DFT results

PBE predicts that rhombohedral Cd1 S1 Se1 Zn1 (R3m) has a mean electron mass of 0.11 electron masses. LDA predicts that tetragonal ordered AlP0.5Sb0.5 (P-4m2) (+1.5% [001] uniaxial strain) has a mean electron mass of 0.26 electron masses. r2SCAN+rVV10 gives trigonal ordered In0.5Ga0.5P (P3m1) (in the InAlP2 lattice) a mean electron mass of 0.12 electron masses. When In0.5Ga0.5P (alloy, F-43m) is measured, the electron mass is 0.092 m_e (film, optically detected cyclotron resonance). r2SCAN predicts that tetragonal ordered Ga0.5Al0.5P (P-4m2) (under biaxial strain of +1% in the (001) plane) has a mean electron mass of 0.30 electron masses. LDA predicts that rutile SnO2 (P42/mnm) has a mean electron mass of 0.19 electron masses. In the lab, it shows an electron mass of 0.3 m_e (density-of-states). revPBE+D3(BJ) predicts that InAl2P2As (P3m1) has a mean electron mass of 0.35 electron masses. PBE predicts that tetragonal ordered Sc0.5Al0.5N (P4/mmm) (-0.5% [110] uniaxial strain) has a mean electron mass of 0.23 electron masses. optB86b-vdW predicts that cubic zinc telluride (under biaxial strain of -2.4% in the (001) plane) has a mean electron mass of 0.08 electron masses. Measurements on unstrained ZnTe (F-43m) find an electron mass of 0.124 m_e (conduction band edge). PBEsol gives 3C-gallium phosphide a mean electron mass of 0.31 electron masses. Experimentally, GaP (F-43m) has an electron mass of 0.25 m_e (n-type, cyclotron mass, B along [100], pulsed-field cyclotron resonance). LAK gives rhombohedral lithium niobate (R3c) (at 8 GPa) a mean electron mass of 1.17 electron masses. GLLB-SC gives antifluorite lithium selenide (under biaxial strain of +1% in the (001) plane) (remark: doubtful) a mean electron mass of 0.40 electron masses. r2SCAN predicts that α-germanium telluride (under biaxial strain of -0.8% in the (0001) plane) has a mean electron mass of 0.18 electron masses. LDA gives trigonal Al1 Ca1 H1 Si1 (P3m1) (under biaxial strain of -3% in the (0001) plane) a mean electron mass of 0.36 electron masses. PBEsol gives cubic Ba4 O1 S3 (Pm-3m) a mean electron mass of 0.44 electron masses. WC predicts that cubic perovskite CsHgF3 (Pm-3m) (at 10 GPa) has a mean electron mass of 0.34 electron masses. WC gives rhombohedral Li1 S2 Y1 (R-3m) (in the LiYSe2 lattice) a mean electron mass of 0.54 electron masses. LDA gives fluorite cadmium fluoride (Fm-3m) (at 12 GPa) a mean electron mass of 0.37 electron masses. Experimentally, CdF2 (Fm-3m) at ambient pressure has an electron mass of 0.4 m_e. GLLB-SC predicts that wurtzite magnesium selenide (under biaxial strain of +2% in the (0001) plane) has a mean electron mass of 0.24 electron masses. PBEsol predicts that zinc-blende boron phosphide has a mean electron mass of 0.31 electron masses. Experimentally, it has an electron mass of 0.67 m_e (zincblende, 300 K). PBEsol predicts that InAlP2 (P3m1) (on the lattice of GaAlP2) has a mean electron mass of 0.33 electron masses. TPSS gives trigonal C2 Hf1 Si1 (P3m1) a mean electron mass of 0.34 electron masses. PBE gives cubic cadmium telluride (under biaxial strain of +0.5% in the (001) plane) a mean electron mass of 0.05 electron masses. When unstrained CdTe (zincblende, F-43m) is measured, the electron mass is 0.1 m_e (300 K). PBE predicts that hexagonal lithium phosphide has a mean electron mass of 0.30 electron masses. PBEsol predicts that tetragonal ordered Ge0.75Si0.25 (P-4m2) (remark: doubtful: the gap is so narrow that the bands may be inverted) has a mean electron mass of 0.10 electron masses.